DFT results

According to DFT-PBEsol, AlGaCu₂S₂Se₂ [C2] has a computed band gap of 0.86 eV.
At the PBEsol+SOC level, ZnNbSc₂ [P4/mmm] (-1.2% biaxial strain in the (100) plane) shows a computed band gap of 0.00 eV.
At the DFT-HSE06 level, Hf2CN4 [P-3m1] shows a computed band gap of 3.54 eV.
At the LDA (VWN) level, PdZrGe₂ [P4/nmm] shows a computed band gap of 0.00 eV.
At the GW (G0W0 from HSE06) level, ordered Mg₀.₂₅Zn₀.₇₅S [P-4m2] shows a computed band gap of 4.23 eV. As measured, Mg0.25Zn0.75S (alloy, P63mc) has a band gap of 3.95 eV (film, 300 K, optical transmission).
At the HSE12s level, In₂Ag₂TeS₃ [C2] (on the lattice of Ag2Ga2TeS3) shows a computed band gap of 1.61 eV.
According to WC, PbTe (lead(II) telluride) [P6₃/mmc] (+0.8% uniaxial strain along [11-20]) has a computed band gap of 0.00 eV. When unstrained PbTe (rock salt, Fm-3m) is measured, the band gap is 0.19 eV (4 K, earlier experiment).
At the r2SCAN+D3(BJ)-ATM level, Zr₃S₃Se₂Te [Cm] (-0.75% biaxial strain in the (001) plane) (remark: doubtful: the gap is so narrow that the bands may be crossed or inverted) shows a computed band gap of 0.12 eV.
According to OFR2, Al₅CoY [P4/mmm] (+3% uniaxial strain along [100], other dimensions held) has a computed band gap of 0.00 eV.
At the BLYP level, RhMo₂ [Cmme] shows a computed band gap of 0.00 eV.
According to mBJ, Ta₂NaKO₆ [Fm-3m] (-1.5% biaxial strain in the (001) plane) has a computed band gap of 3.71 eV.
At the MVS level, MgCdZnS3 [P3m1] (-2.4% biaxial strain in the (0001) plane) shows a computed band gap of 2.78 eV.
According to DFT-HSE06, Al₃In₂P₄Sb [R3m] has a computed band gap of 1.26 eV.
At the DFT-HSE06 level, MgCd3STe3 [Amm2] (on the lattice of MgZn3STe3) shows a computed band gap of 1.75 eV.
At the WC level, ZnMg₃O₂S₂ [Pmm2] shows a computed band gap of 1.63 eV.
According to DFT-HSE06, K3Br2Cl [Cmcm] has a computed band gap of 5.72 eV.
According to DFT-HSE06, Pd₄TiW [P4/mmm] has a computed band gap of 0.00 eV.
At the HSEsol level, CaK₂Cl₄ [C2/m] (+1% biaxial strain in the (010) plane) shows a computed band gap of 6.30 eV.
At the DFT (LDA) level, CoSnO2 [P63/mmc] shows a computed band gap of 0.00 eV.
According to DFT-HSE06, ordered Ge₀.₂₅Si₀.₇₅ [Cmme] has a computed band gap of 0.67 eV.
According to DFT-PBEsol, RhZr₃Hf₂ [R-3m] (on the lattice of Hf2Ti3Rh) has a computed band gap of 0.00 eV.
At the r2SCAN+SOC level, InZnSr₄ [P4/mmm] (-1.2% uniaxial strain along [001]) shows a computed band gap of 0.00 eV.
According to DFT-HSE06, Hg₂Ca₃P₄ [C2/m] (on the lattice of Ca3Zn2P4) has a computed band gap of 0.00 eV.
At the HSE12 level, ZrCu₂As₂ [P-3m1] shows a computed band gap of 0.00 eV.